When La4B2N5 (C2/m, #12) is calculated with DFT-PBE, the ΔHf is -1.33 eV/atom.

When Pb2CGe (Cm, #8) is calculated with PET-OMat-S (machine-learned potential), the ΔHf is 0.88 eV/atom.

When CdSnSe2 (P4mm) is calculated with r²SCAN+rVV10, the ΔHf is -0.30 eV/atom.

We ran DFT-PBE on CdSn3Te4 (Pm-3m, #221) and found that its ΔHf is -0.29 eV/atom.

When ordered In0.5Ga0.5S (P-6m2, #187) is calculated with PBE+D3(BJ), the ΔHf is -0.63 eV/atom.

We ran SevenNet-0 (machine-learned potential) on B2 AgMg (Pm-3m) and found that its ΔHf is -0.23 eV/atom. Experimentally, it has a formation enthalpy of -36.9 kJ/mol (273 K, tin solution calorimetry).

We ran r²SCAN+D3(BJ) on NbReS2Te2 (P-6m2, #187) and found that its ΔHf is -0.37 eV/atom.

We ran r²SCAN+D3(BJ) on TiSiO4 (P-6m2, #187) and found that its ΔHf is -3.07 eV/atom.

When Sn4Ge3C (P-43m, #215) is calculated with DFT-PBE (remark: doubtful: it includes the strain energy of another functional's geometry), the ΔHf is 0.39 eV/atom.

We ran DFT (r2SCAN) on Sn2Ge5Si (R3m) and found that its ΔHf is 0.07 eV/atom.

When Ni2AgSn (Fm-3m, #225) is calculated with DFT-PBE, the ΔHf is -0.05 eV/atom.

When W7Nb (P-4m2, #115) is calculated with PET-OMat-S (machine-learned potential), the ΔHf is 0.11 eV/atom.